Simulation summary

B4N3P in P-6m2, hexagonal | PBE+D3(BJ) | lattice constant a: 2.722 Å | lattice constant c: 13.33 Å | density: 2.256 g/cm³ | mean distance to the nearest neighbour: 1.571 Å
Ga4AlAs5 in Cm, monoclinic, -1% uniaxial strain along [010] | DFT-PBE | lattice constant a: 13.52 Å | lattice constant b: 4.040 Å | lattice constant c: 9.991 Å | density: 4.751 g/cm³ | mean distance to the nearest neighbour: 2.485 Å | shortest distance from Al to its first shell of neighbours: 2.476 Å
MnPS3 in C2/m, monoclinic, +2.4% biaxial strain in the (001) plane | rev-vdW-DF2 | lattice constant a: 6.137 Å | lattice constant b: 10.64 Å | lattice constant c: 6.648 Å | density: 2.922 g/cm³ | mean distance to the nearest neighbour: 2.165 Å | shortest distance from P to its first shell of neighbours: 2.055 Å [experimental value: MnPS3 (monoclinic layered, C2/m): a = 6.077, b = 10.55, c = 6.805 Å (powder XRD, on the paper's own axes)]
Ti3Pt3Ni2 in Ibam | DFT-PBE | lattice constant a: 5.391 Å | lattice constant b: 10.78 Å | lattice constant c: 8.000 Å
MgCl2 in P42/mnm, tetragonal, -1% biaxial strain in the (001) plane | DFT-PBE | lattice constant a: 5.954 Å | lattice constant c: 3.761 Å | density: 2.372 g/cm³ | mean distance to the nearest neighbour: 2.503 Å | shortest distance from Cl to its first shell of neighbours: 2.503 Å | longest distance from Cl to its first shell of neighbours: 2.557 Å [experimental value: unstrained MgCl2 (chloromagnesite, R-3m): density 2.333 g/cm³ (298 K, X-ray diffraction)]
CdZn2S2Te in P3m1, trigonal | DFT-PBEsol | lattice constant a: 4.043 Å | lattice constant c: 20.16 Å | density: 5.061 g/cm³ | mean distance to the nearest neighbour: 2.430 Å | shortest distance from Cd to its first shell of neighbours: 2.506 Å | longest distance from Cd to its first shell of neighbours: 2.749 Å
K2Na2OI2 in I4/mmm, tetragonal | DFT-PBEsol | lattice constant a: 5.235 Å | lattice constant c: 15.51 Å | density: 3.078 g/cm³ | mean distance to the nearest neighbour: 2.587 Å | shortest distance from I to its first shell of neighbours: 3.099 Å | longest distance from I to its first shell of neighbours: 3.099 Å
PbNiCl4 in C2/m, monoclinic, -1.5% biaxial strain in the (100) plane | rev-vdW-DF2 | lattice constant a: 11.51 Å | lattice constant b: 3.680 Å | lattice constant c: 6.934 Å | density: 4.753 g/cm³ | mean distance to the nearest neighbour: 2.494 Å | shortest distance from Ni to its first shell of neighbours: 2.406 Å
GaBP2 in P-4m2, tetragonal, at 1.5 GPa | DFT-r2SCAN | lattice constant a: 3.474 Å | lattice constant c: 5.127 Å | density: 3.823 g/cm³ | mean distance to the nearest neighbour: 2.105 Å | mean distance from the B site to its 4 nearest neighbours: 2.046 Å
FeNiO2 in P4/mmm, -0.75% biaxial strain in the (001) plane | DFT-PBE | lattice constant a: 3.027 Å | lattice constant c: 4.255 Å | density: 6.242 g/cm³ | mean distance to the nearest neighbour: 2.128 Å | shortest distance from Fe to its first shell of neighbours: 2.128 Å | longest distance from Fe to its first shell of neighbours: 2.140 Å
In6P4SbAs in C2 | DFT-PBE | lattice constant a: 6.115 Å | lattice constant b: 18.29 Å | lattice constant c: 6.113 Å | density: 4.904 g/cm³ | mean distance to the nearest neighbour: 2.618 Å | β of the conventional cell: 90.01 °
Nb, at 5 GPa | DFT-PBEsol | lattice constant a: 3.243 Å | density: 9.048 g/cm³ | mean distance to the nearest neighbour: 2.808 Å | shortest distance from Nb to its first shell of neighbours: 2.808 Å | longest distance from Nb to its first shell of neighbours: 2.808 Å | change in volume: -2.518 % [experimental value: Nb (Im-3m) at ambient pressure: a = 3.299 Å (298 K); Nb (bcc, Im-3m) at ambient pressure: density 8.56 g/cm³]